Calculations on fluorite-type CuAl$_2$ ((001) in-plane biaxial strain of -3%) with DFT-LDA yield a density of states within about 0.2 eV of the Fermi level of 0.274 states/eV per atom, a mean Fermi velocity of 11.04 10⁵ m/s, an energy relative to the unstrained cell of 16.41 meV/atom and a mean in-plane stress, positive in tension of -6.021 GPa.
Calculations on the Dy-Eu-Tl-In compound DyEu$_4$Tl$_2$In [I4/mcm] with PBE+U yield a formation energy of -0.31 eV/atom.
With r2SCAN meta-GGA, we obtain for Fe$_3$NiN (iron nickel nitride) [Pm$\bar{3}$m] a net magnetic moment of 1.76 μB/atom. In the lab, it shows a saturation moment per atom of 1.43 μB (powder).
With MACE-MPA-0 (machine-learned potential), we obtain for titanium dioxide [P3$_1$21] (uniaxially strained by +0.75% along [0001]) a volume of 19.8 Å³/atom. Measurements on unstrained TiO2 (P42/mnm) find a volume of 10.40 Å³/atom (diffraction).